Computed values

B1 CsCl
functional: GGA-PBEsol
Hill-averaged shear modulus G_H: 6.72 GPa
modulus of elasticity (Hill average): 17.51 GPa
C11: 34.46 GPa
C12: 5.07 GPa
C44: 3.73 GPa
experimental value: CsCl (Pm-3m): shear modulus 10.1 GPa (298 K, Hill average of single-crystal elastic constants, ultrasonic); CsCl (cubic, Pm-3m): Young's modulus 25 GPa (293 K, polycrystal average from single-crystal data)

Zr2B3 (zirconium boride) [Cmcm], [001] axis strained uniaxially by -1%
functional: PET-OMAD-S (machine-learned potential)
volume: 11.2 Å³/atom

Mn3Cr5Fe3Si5 (manganese chromium iron silicide) [R3m], (0001)-plane biaxial strain: -3%
functional: GGA-PBEsol
remark: doubtful
computed band gap: 0.00 eV

Cs2KInF4 [Cm]
functional: AM05
remark: doubtful: it includes the strain energy of another functional's geometry
formation energy from the elements: -2.37 eV atom⁻¹

RbScHf2O6 (rubidium scandium hafnium oxide) [P4/mmm]
functional: GGA-PBEsol
volume: 14.7 Å³/atom

C2H2N2S [Pnma], at 2 GPa
functional: rVV10
remark: without LO-TO splitting
ω_max(Γ): 3355 cm^-1

rock salt CdSe, [001] axis strained uniaxially by +1.5%
functional: AM05
volume: 22.6 Å³/atom
experimental value: unstrained CdSe (P63mc): volume 28.05 Å³/atom (diffraction)

HfTi3C3Si [R3m], -0.5% uniaxial strain along [0001]
functional: r2SCAN meta-GGA
average lateral strain: 0.097 %

BaCaTaNbO6 [F-43m], using the BaSrTaNbO6 cell parameters
functional: r2SCAN meta-GGA
electronic DOS in a window of about ±0.2 eV centered on the Fermi energy: 0.270 states/eV per atom

Cd2PtSn intermetallic [Cmc21], using the Mg2PtSn cell parameters
functional: GGA-PBEsol
electronic DOS in a window of about ±0.2 eV centered on the Fermi energy: 0.371 states/eV per atom

CuAgCdGeSe2Te2 [P1], [010] axis strained uniaxially by +2%
functional: r2SCAN meta-GGA
cell length a: 6.044 Å
lattice parameter b: 6.228 Å
unit cell dimension c: 7.210 Å
mass per unit volume: 5.809 g/cm3
mean nearest-neighbour distance: 2.514 Å
shortest Ag–X distance (X in the first shell): 2.626 Å

WMo5N3 (tungsten molybdenum nitride) [P3m1], (0001)-plane biaxial strain: +3%
functional: PET-MAD-S 1.6 (machine-learned potential)
volume: 12.4 Å³/atom

alpha-N [Pa-3], external pressure of 8 GPa
functional: r2SCAN meta-GGA
computed direct gap E_g,dir: 6.952 eV
experimental value: N2 (Pa-3): optical gap 8.5 eV (film, 6 K, VUV absorption)

Bi2WO6 (bismuth tungsten oxide) [C2/m], (100)-plane biaxial strain: -3%
functional: DD-RSH-CAM
computed band gap: 3.41 eV

Cu3PSe4 [Pmn21]
functional: r2SCAN meta-GGA
cell length a: 7.675 Å
lattice parameter b: 6.667 Å
unit cell dimension c: 6.377 Å
mass per unit volume: 5.470 g/cm3
mean nearest-neighbour distance: 2.314 Å
shortest Cu–X distance (X in the first shell): 2.381 Å
experimental value: a = 7.685, b = 6.656, c = 6.377 Å (diffraction, on the paper's own axes)

TlSe-type TlInTe2, (100)-plane biaxial strain: -2%
functional: r2SCAN meta-GGA
strain energy per atom: 4.346 meV atom⁻¹
average in-plane stress (σ_xx + σ_yy)/2 (tensile > 0): -1.026 GPa

In5C3P [P63mc]
functional: GGA-PBEsol
reflectance at 589 nm: 40.31 %
real part of the complex refractive index at 589 nm: 4.013
absorption index k at 589 nm: 1.328
real part of the complex refractive index at 193 nm: 1.460
absorption index k at 193 nm: 2.349

Al2SeS [P21/m], using the Ga2SeS cell parameters
functional: PET-OMAD-S+D3(BJ) (machine-learned potential)
Hill-averaged shear modulus G_H: 20.25 GPa
modulus of elasticity (Hill average): 52.83 GPa
polycrystalline Poisson's ratio ν (Hill average): 0.304

U2Ir2Sn [P4/mbm]
functional: r2SCAN meta-GGA
electronic DOS in a window of about ±0.2 eV centered on the Fermi energy: 1.329 states/eV per atom
degree of spin polarisation around E_F: 47.62 %
maximum spin magnetic moment on a single atom: 1.763 Bohr magnetons

InSiTe3, 2D sheet
functional: HSE06 hybrid DFT
cell length a: 7.078 Å
mean nearest-neighbour distance: 2.565 Å
out-of-plane distance between the outermost atoms: 3.764 Å
shortest Te–X distance (X in the first shell): 2.505 Å
maximum first-shell Te–neighbour separation r_max: 2.505 Å

HfW4Si3C8 [P3m1], +3% biaxial strain parallel to (0001), zero out-of-plane strain
functional: SevenNet-0 (machine-learned potential)
strain energy per atom: 26.96 meV atom⁻¹
average in-plane stress (σ_xx + σ_yy)/2 (tensile > 0): 10.94 GPa

Mg2SnSiN4 [I-4], (001)-plane biaxial strain: -3%
functional: PBEsol+D3
volume: 12.1 Å³/atom

UFe4Al8 [I4/mmm]
functional: GGA-PBEsol
magnetic moment per atom: 0.47 μ_B/atom

RbLiIrCl6 (rubidium lithium iridium chloride) [P312]
functional: HSE06 hybrid DFT
magnetic moment per atom: 0.11 μ_B/atom

CsTl2NbSe4 (cesium thallium niobium selenide) [I-42m]
functional: r2SCAN meta-GGA
remark: doubtful
electron band mass: 1.12 m_0

Nb4W2Mo3 intermetallic [P-3m1], (0001)-plane biaxial strain: -1%
functional: r2SCAN meta-GGA
strain energy per atom: 3.440 meV atom⁻¹
average in-plane stress (σ_xx + σ_yy)/2 (tensile > 0): -3.060 GPa

CsPF4 [C2]
functional: SCAN
remark: doubtful: it includes the strain energy of another functional's geometry
formation energy from the elements: -2.70 eV atom⁻¹

Na2ZrF6 (sodium zirconium fluoride) [P-31m]
functional: GGA-PBEsol
total (electronic + ionic) dielectric constant: 6.1

Cd4ZnO5 [R3m], at 8 GPa
functional: PET-OMat-S (machine-learned potential)
volume: 15.0 Å³/atom

ZnSe (zinc selenide) [R3m]
functional: GGA-PBEsol
electron band mass: 0.09 m_0
experimental value: ZnSe (F-43m): electron mass 0.13 m_e

LaSc2Si4 (lanthanum scandium silicide) [Immm], (001)-plane biaxial strain: -0.5%
functional: GGA-PBEsol
electronic DOS in a window of about ±0.2 eV centered on the Fermi energy: 0.431 states/eV per atom
strain energy per atom: 0.723 meV atom⁻¹
average in-plane stress (σ_xx + σ_yy)/2 (tensile > 0): -1.170 GPa

Hf3Sn intermetallic [P63/mmc]
functional: vdW-DF3-opt1
remark: doubtful: it includes the strain energy of another functional's geometry
formation energy from the elements: -0.27 eV atom⁻¹